formula & space group & case & measured & theory & theoretical VBM–CBM gap [eV] \\
\hline
YScZn$_6$ & P4/mmm & - & - & hybrid DFT (HSE06) & 0.00 \\
barium dititanate & Pnma & uniaxial strain ∥ [010]: +1.6% & unstrained BaTi2O5 (C2): band gap = 3.4 eV (single crystal, optical absorption edge) & B1WC & 4.24 \\
Ba$_2$SrWO$_6$ & C2/m & biaxially strained by +2.25% in the (010) plane & - & DFT (r2SCAN) & 3.26 \\
ordered Hf$_{0.5}$Zr$_{0.5}$Al$_2$ & F$\bar{4}$3m & - & - & MGGAC & 0.00 \\
C10H18 & P21/c & - & - & rVV10 & 5.93 \\
C$_6$H$_8$Al$_2$O$_4$ & P$\bar{1}$ & - & - & B1WC & 3.88 \\
RuMo$_4$Ni & P3m1 & pressure: 10 GPa & - & DFT (r2SCAN) & 0.00 \\
NbSn$_2$Se$_2$S$_4$ & C2/m & biaxially strained by -0.75% in the (001) plane & - & HSE06+D3(BJ) & 0.00 \\
Ni8Si & I4/mmm & - & - & optB88-vdW & 0.00 \\
3R-gallium selenide & - & ε = +1.5% along [11$\bar{2}$0], all other strain components zero & unstrained GaSe (R3m): band gap = 2.1 eV (Photoluminescence) & HSE06+D3 & 1.74 \\
Mn$_2$ReAl$_5$ & Amm2 & - & - & PBEsol+DMFT & 0.00 \\
Co$_6$N & P$\bar{3}$1m & ↑↓↑↓ spin stacking of (0001) planes & - & MGGAC & 0.00 \\
carbon disulfide & Cmce & - & - & HSE06+D3 & 4.27 \\
Hf2SnS4Se2 & P3m1 & +0.75% biaxial strain in the (0001) plane & - & r2SCANh & 1.48 \\
Pd$_5$In & Cmmm & shear strain of +2.4% between the [010] and [100] directions & - & DFT (PBEsol) & 0.00 \\
zinc blende gallium nitride & - & - & band gap = 3.3 eV (cubic) & hybrid DFT (HSE06) & 3.05 \\